First-principles data

When Mg3Nb2O8 (C2/m) is calculated with HISS (remark: doubtful), the direction-averaged hole mass m_h (harmonic mean) is 2.691 m0.
When BaLu2Se3 (P-3m1) is calculated with optB86b-vdW, the E_f is -1.79 eV/atom.
We ran PBEsol on LaEuPo2 (P4/mmm) (+2.25% shear, axes [001] and [100]) and found that its total magnetic moment per atom is 1.76 μB per atom.
We ran r2SCAN on Ba4Hf3O10 (I4/mmm) (remark: doubtful: two programs disagree under PBEsol) and found that its low-frequency dielectric constant is 31.6.
We ran r2SCAN on ZrTe (P-6m2) and found that its cell volume per atom is 24.3 Å3/atom. In experiments on ZrTe (P-6m2), the volume is 23.68 Å³/atom (diffraction).
When NbNiCuAl (F-43m) (on the lattice of ZrNiCuAl) is calculated with mBEEF, the near-Fermi-level density of states (DOS, window half-width ≈ 0.2 eV) is 0.527 states/eV per atom, the mean magnitude of the group velocity on the Fermi surface is 3.874 10⁵ m/s and the largest atomic spin magnetic moment is 0.001 μB.
We ran PBEsol on FeCo3Ga4 (P4/mmm) (remark: doubtful) and found that its near-Fermi-level density of states (DOS, window half-width ≈ 0.2 eV) is 0.567 states/eV per atom and its spin polarisation in the vicinity of the Fermi level is -19.31 %.
When Cs2SbF5 (Cmcm) is calculated with PBEsol, the cell volume per atom is 21.3 Å3/atom.